We ran r2SCAN on MgTiCu2 [P4/mmm] and found that its total magnetic moment per atom is 0.13 Bohr magnetons per atom. We ran r2SCAN on YRuCu [Imma] (-2% biaxial strain parallel to (001)) and found that its density of states within about 0.2 eV of the Fermi energy is 0.535 states/eV per atom, its E_strain is 8.640 meV atom⁻¹ and its mean in-plane stress (negative in compression) is -4.305 GPa. When PtCu2Al [F-43m] is calculated with LDA, the E_form is -0.45 eV/atom. We ran r2SCAN-L on Ta₂Mo₅ [I4/mmm] and found that its E_form is -0.09 eV/atom. We ran optB88-vdW on MgZn2O3 [P3m1] (+1% biaxial strain in the (0001) plane) and found that its cell volume per atom is 12.4 Å3/atom. When CsKAgSb [Ama2] is calculated with HSE06, the cell volume per atom is 39.5 Å3/atom. When YPd2P2 [P4/mmm] is calculated with PBEsol, the minimum optical phonon frequency ω_min at the Γ point (imaginary modes negative) is 42.36 cm-1. We ran r2SCAN+D3(BJ) on HfSn₂S₆ [R-3] and found that its crystallographic density D_x is 4.859 g/cm3, its mean nearest-neighbour (NN) spacing is 2.565 Å, its lattice constant a is 6.343 Å, its c-axis length is 17.90 Å and its average Hf-site bond length (6 nearest neighbors) is 2.569 Å. We ran r2SCAN on Co₄Pt₂Ni₂Al₃Si [Fmm2] (remark: doubtful: the cell isn't fully relaxed) and found that its total magnetic moment per atom is 0.29 Bohr magnetons per atom. We ran rVV10 on WMo2S2Se4 [Cm] and found that its cell volume per atom is 20.4 Å3/atom. When Sb₂STeSe [P2/m] is calculated with rVV10, the E_form is -0.26 eV/atom. When AgCuIn₂Te₄ [I-42m] (+1% biaxial strain parallel to (001)) is calculated with PBEsol (remark: without LO-TO splitting), the highest phonon wavenumber at q = 0 (without LO–TO splitting) is 172 cm-1. When RhAl₃S₆ [R-3] (+1.6% strain applied along the [0001] axis) is calculated with r2SCAN, the cell volume per atom is 17.7 Å3/atom. When CdSbO₂F [P2₁/m] ((100) biaxial strain, ε_∥ = +1%, ε_⊥ = 0) is calculated with r2SCAN+D3(BJ), the mean nearest-neighbour (NN) spacing is 2.057 Å, the smallest first-neighbour distance of oxygen is 1.961 Å and the distance from O to its farthest first-shell neighbor is 2.150 Å. When Sb2S2Te [Cm] is calculated with rVV10, the cell volume per atom is 27.8 Å3/atom. When IrPTe [P213] is calculated with r2SCAN, the crystallographic density D_x is 10.45 g/cm3, the mean nearest-neighbour (NN) spacing is 2.451 Å, the lattice constant a is 6.064 Å and the average P-site bond length (4 nearest neighbors) is 2.444 Å. When Al₂Ga₂SnSb₂Te [C2] is calculated with PET-OMAD-S (machine-learned potential), the transverse acoustic velocity v_T in polycrystalline form is 2.254 km s⁻¹ and the Debye characteristic temperature from elastic data is 242.4 K. When NaNbO₂ [R3m] is calculated with PBEsol+DMFT, the largest screened d-shell local moment in the paramagnetic phase is 0.048 μB and the highest instantaneous on-site magnetic moment of the d electrons is 1.509 μB. When ScPt₂Sn [I4/mmm] is calculated with PET-OMAD-S (machine-learned potential), the minimum optical phonon frequency ω_min at the Γ point (imaginary modes negative) is 36.51 cm-1. We ran AM05 on Ti4AuInC2 [P-6m2] and found that its theoretical bandgap is 0.00 eV. When Bi2OSe2 [C2/m] (on the lattice of Bi2OS2) is calculated with r2SCAN+D3(BJ), the mean nearest-neighbour (NN) spacing is 2.469 Å and the mean first-shell distance ⟨R⟩ for the Se site is 2.781 Å. In the lab, IrGa (Pm-3m) shows a formation enthalpy of -86.6 kJ/mol (give or take 0.019, by direct synthesis calorimetry). When IrGa [Pnma] is calculated with PBEsol, the E_form is -0.29 eV/atom. When ordered Cd₀.₅Zn₀.₅S₀.₂₅Te₀.₅Se₀.₂₅ [Pm] is calculated with r2SCAN+SOC, the cell volume per atom is 27.8 Å3/atom. When tricopper germanide [Pm-3m] is calculated with PET-OMAD-S (machine-learned potential) (remark: without LO-TO splitting), the highest phonon wavenumber at q = 0 (without LO–TO splitting) is 213 cm-1.